Simulation summary

Task: estimate the DFT (PBEsol) result for NaCl-type LiBr.
Answer: average volume per atom 20 Å³/atom
Experimentally, it has a volume of 20.81 Å³/atom (diffraction).

Task: estimate the Stillinger-Weber (force field) result for beta-HgS (space group F-43m).
Answer: average volume per atom 25 Å³/atom
In experiments on it, the volume is 25.05 Å³/atom (diffraction).

Q: What does r2SCAN meta-GGA give for smithsonite (ZnCO$_3$) (space group R$\bar{3}$c, rhombohedral)?
A: The average volume per atom is 9 Å³/atom.
In the lab, it shows a volume of 9.39 Å³/atom (diffraction).

Q: What does DFT (PBE) give for hexagonal close-packed Mg?
A: The average volume per atom is 23 Å³/atom.
In the lab, it shows a volume of 23.79 Å³/atom (diffraction).

Task: estimate the r²SCAN+SOC result for half-Heusler TiPtGe (space group F$\bar{4}$3m, cubic).
Answer: average volume per atom 18 Å³/atom

Q: What does DFT (PBEsol) give for La$_4$O$_4$SeS (space group C2/m, monoclinic)?
A: The average volume per atom is 20 Å³/atom.

Task: estimate the PET-MAD-S 1.6 (machine-learned potential) result for antifluorite Na$_2$S (space group Fm$\bar{3}$m, cubic) (P = 6 GPa).
Answer: average volume per atom 20 Å³/atom
In the lab, Na2S (Fm-3m) at ambient pressure shows a volume of 23.39 Å³/atom (diffraction).

Task: estimate the DFT-LDA result for LaOs$_2$Si$_2$ (space group I4/mmm, tetragonal).
Answer: average volume per atom 17 Å³/atom

Task: estimate the PET-OMat-S (machine-learned potential) result for antifluorite Li$_2$Se (-1% (111) biaxial strain).
Answer: average volume per atom 18 Å³/atom
As measured, unstrained Li2Se (Fm-3m) has a volume of 18.05 Å³/atom (diffraction).

Q: What does PET-OMAD-S (machine-learned potential) give for Zn$_3$Au (space group Fm$\bar{3}$m, cubic)?
A: The average volume per atom is 15 Å³/atom.
When Zn3Au (Pm-3n) is measured, the volume is 15.43 Å³/atom (diffraction).

Q: What does DFT (PBEsol) give for rock-salt TaC (space group Fm$\bar{3}$m, cubic) (+0.5% (001) biaxial strain)?
A: The average volume per atom is 11 Å³/atom.
Experimentally, unstrained TaC (Fm-3m) has a volume of 11.04 Å³/atom (diffraction).

Q: What does r2SCAN meta-GGA give for Pt (space group Fm-3m) (+2.4% biaxial strain in the (001) plane)?
A: The average volume per atom is 15 Å³/atom.
Experimentally, unstrained Pt (Fm-3m) has a volume of 15.08 Å³/atom (diffraction).